Computed values

| formula | symmetry | method | result | observed |
|---|---|---|---|---|
| CaO$_{11}$Ta$_{4}$ | #182 | rVV10 | mean atomic volume 13.3 Å3/atom | volume 12.84 Å³/atom (diffraction) |
| chalcopyrite ZnGeP2 | I-42d | DFT-r2SCAN | mean atomic volume 19.9 Å3/atom | volume 20.05 Å³/atom (diffraction) |
| UAs2 | P4/nmm | rVV10 | mean atomic volume 22.4 Å3/atom | volume 21.15 Å³/atom (diffraction) |
| hausmannite (manganomanganic oxide) | - | SCAN | formation enthalpy -2.08 eV/atom | formation enthalpy -1384.5 kJ/mol (hausmannite, 298.15 K) |